{"formula": "Mn₃P", "sg": "I-4", "case": "[001] axis strained uniaxially by -0.8%", "xc": "HSE06", "net magnetic moment μ [μB/atom]": 2.3}
{"formula": "WCo₆Al₅", "sg": "Cmmm", "case": "FM ordering", "xc": "PBEsol", "net magnetic moment μ [μB/atom]": 0.3}
{"formula": "LiMgPdSn-type CrFeCoGe", "measured": "saturation moment per atom = 0.7625 μB (polycrystal, 1.8 K, VSM)", "xc": "WC", "net magnetic moment μ [μB/atom]": 0.8}
{"formula": "Mn3Ir", "sg": "Pm-3m", "xc": "HSE06", "net magnetic moment μ [μB/atom]": 3.3}